Simulation summary

DFT-r2SCAN run on BaO (F-43m) finished: static dielectric constant κ = 9.2; vs lab value: BaO (rocksalt, Fm-3m): static permittivity = 34
DFT-PBEsol run on rhombohedral Al1 N1 (R3m), at 2.5 GPa finished: V/N = 10.4 A^3/atom; vs lab value: Al1 N1 (P63mc) at ambient pressure: volume = 10.43 Å³/atom (diffraction)
DFT-r2SCAN run on tetragonal H1 K2 Rb1 Te1 (P4/mmm) finished: static dielectric constant κ = 10.5
MGGAC run on trigonal Cd1 Cl6 Sb1 Tl1 (P312) finished: calculated minimum direct band gap = 3.618 eV
r²SCAN+D3(BJ) run on monoclinic Pt3 S2 Se3 Te1 (Cm), -3% strain along the [010] axis, no transverse cell relaxation finished: mean nearest-neighbour (NN) spacing = 2.462 Å, shortest S nearest-neighbour distance = 2.387 Å, maximum distance from S to its first-shell neighbors = 2.427 Å
DFT-r2SCAN run on tetragonal Pt1 Ta1 (P4/mmm) finished: V/N = 16.1 A^3/atom
optPBE-vdW run on cubic Al1 Ni1 Ti1 W1 (F-43m) finished: minimum optical phonon frequency ω_min at the Γ point (imaginary modes negative) = 153.7 cm^-1
HISS run on cubic Si1 Ti3 (Pm-3n), constrained to the V3Si lattice finished: minimum optical phonon frequency ω_min at the Γ point (imaginary modes negative) = 209.6 cm^-1
WC run on tetragonal Nb2 Pd1 (I4/mcm) finished: minimum optical phonon frequency ω_min at the Γ point (imaginary modes negative) = 80.76 cm^-1
DFT-r2SCAN run on tetragonal Ge2 Ti2 V1 Zr1 (P4mm) finished: ρ = 6.369 g cm⁻³, mean nearest-neighbour (NN) spacing = 2.659 Å, a-axis length = 3.705 Å, c = 7.280 Å, average nearest-neighbor distance at the 5-coordinate V site = 2.711 Å
B3PW91 run on cubic Na8 O1 Se3 (Pm-3m) finished: calculated bandgap = 3.03 eV
rVV10 run on monoclinic Pt2 S4 Se3 Sn2 Te1 (Cm) finished: formation enthalpy = -0.41 eV/atom
M05 run on 4H-GeC (P63mc) finished: calculated minimum direct band gap = 5.037 eV
DFT-PBEsol run on tetragonal Al6 Cu1 Ge1 La2 (P4mm) finished: V/N = 19.7 A^3/atom
DFT-HSE06 run on tetragonal Co1 Cu1 Sn2 (I-4m2) (remark: doubtful) finished: V/N = 18.3 A^3/atom
DFT-r2SCAN run on monoclinic Ca2 Hf1 O6 Sn1 (C2/m) finished: static dielectric constant κ = 31.0
BEEF-vdW run on orthorhombic Au2 Pd3 V1 (Cmmm) (remark: not the ground state) finished: V/N = 16.4 A^3/atom
DFT-r2SCAN run on tetragonal Ba4 Hf3 O12 Pb1 (P4/mmm) finished: CBM effective mass = 0.50 m_e
DFT-PBEsol run on tetragonal Mg2 S1 Se1 (I-42d) finished: minimum optical phonon frequency ω_min at the Γ point (imaginary modes negative) = 85.98 cm^-1, directionally averaged lattice thermal conductivity κL at 300 K = 10.67 W m-1 K-1, phonon thermal conductivity κph in the plane normal to c at 300 K = 10.73 W m-1 K-1, lattice thermal conductivity κL along c at 300 K = 10.53 W m-1 K-1, κl,avg (300 K, no isotope scattering) = 11.10 W m-1 K-1
AM05 run on orthorhombic Cu3 Mo3 Rh2 (Amm2) finished: N(E) within ~0.2 eV of EF = 1.081 states/eV per atom
SevenNet-0 (machine-learned potential) run on tetragonal La1 Nb2 Ru3 (P4/mmm), +0.8% (100) biaxial strain finished: minimum optical phonon frequency ω_min at the Γ point (imaginary modes negative) = 41.43 cm^-1
DFT-HSE06 run on CsNa4Cl5 (Immm) finished: calculated minimum direct band gap = 6.002 eV
DFT-PBEsol run on rhombohedral Mg1 Pb3 S5 Sn1 (R3m), -2.4% [0001] uniaxial strain finished: minimum optical phonon frequency ω_min at the Γ point (imaginary modes negative) = 36.83 cm^-1
optB86b-vdW run on rhombohedral B2 O6 Si1 Sr1 (R-3) finished: calculated minimum direct band gap = 5.737 eV